| crystal | symmetry | system | experimental value | functional | remark | result |
|---|---|---|---|---|---|---|
| FeZr10Sb5 | C2, no. 5 | Ti_Zr (6-fold site), 1 in 20 | - | optPBE-vdW | doubtful: it includes the strain energy of another functional's geometry | energy of substitution 0.03 eV |
| Ir7SbSi10 | Pm, no. 6 | middle pair | - | GGA-PBEsol | doubtful | defect–defect interaction energy (negative if attractive) -0.732 eV |
| Cs2NH5 | Cm, no. 8 | - | - | TASK | doubtful | effective mass of electrons 1.04 mₑ |
| Ga3IrMg3Ge2 | P31m, no. 157 | Sn_Ge, 1 in 6 | - | MACE-MPA-0 (machine-learned potential) | - | energy of substitution 0.37 eV |
| In2Ba2O5 | C2/m, no. 12 | - | In2Ba2O5 (Ima2): optical gap = 2.94 eV (at an unstated temperature, by diffuse reflectance spectroscopy, on a polycrystal) | HSE | - | calculated E_gap 3.19 eV |
| HfZrVS6 | Cm | sheet, 2 layers | - | r2SCAN+D3(BJ) | - | cleavage energy Ecl 0.38 J/m² |
| Rh3HfB | Pm-3m, no. 221 | neutral V_B, 35-atom cell | - | GGA-PBEsol | - | calculated electronic gap between occupied and empty levels 0.000 eV |
| AuPdLaCa | - | (110) surface slab, about 10 Å thick, with Ni for the outermost Au | - | r²SCAN | - | DOS near EF (about ±0.2 eV) 0.730 states/eV per atom |
| BiAg3Se4 | Pmn2_1, no. 31 | Cl_Se (site 1 of 3), 1 in 16 | - | r²SCAN | - | energy of substitution -1.39 eV |
| Sn2GeSi (010) surface | P2_1/m, no. 11 | 4.3 Å film, hydrogen-capped | - | HSE | - | calculated E_gap 2.47 eV |
| PdSnSe4 | - | sheet | - | r²SCAN | - | electron affinity (EA) 5.21 eV |
| Co5Pt2 | C2/m | (001) surface, 17.1 Å film | - | N12 | - | total magnetic moment per atom 1.31 μB per atom |